Cd3In2GaSb3S3 (Cm) by hybrid DFT (HSE06) → cell volume per atom 29 Å^3/atom
orthorhombic Nb2AlTiO8 (#21) by DFT (r2SCAN) → mass per unit volume 4.543 g/cc, average nearest-neighbour interatomic distance 1.947 angstrom, a-axis length 5.435 angstrom, b lattice parameter 9.622 angstrom, c 5.434 angstrom, average nearest-neighbor distance around Ti (CN = 6) 1.975 angstrom
tetragonal Zn2RhTa (#99) by DFT (PBEsol) → bulk modulus B_0 159 GPa
rhombohedral Zr2Pt2GeSn (#160) by PET-MAD-S 1.6 (machine-learned potential) → softest optical mode frequency at q = 0 (negative if unstable) 71.80 cm^-1
cubic RuTiWV (#216) by DFT (LDA) (remark: without LO-TO splitting) → highest Γ-point phonon frequency 305 cm^-1
tetragonal MgBa2S2Br2 (#139) by DFT (r2SCAN) → m_h* (harmonic average over directions) 0.820 mₑ
SrTiPt2Ga (I-4m2), -1.5% biaxial strain in the (001) plane by DFT (PBEsol) → average DOS within approximately ±0.2 eV of the Fermi level 0.960 states/eV per atom, energy difference ΔE with respect to the unstrained lattice 3.390 meV/atom, half-trace of the in-plane stress tensor (compression negative) -1.987 GPa
rhombohedral TiSrO3 (#161) by DFT (r2SCAN) (remark: without LO-TO splitting) → highest Γ-point phonon frequency 838 cm^-1 [experiment: TiSrO3 (cubic perovskite, Pm-3m): highest zone-centre phonon = 544 cm⁻¹ (single crystal, 300 K, infrared ellipsometry)]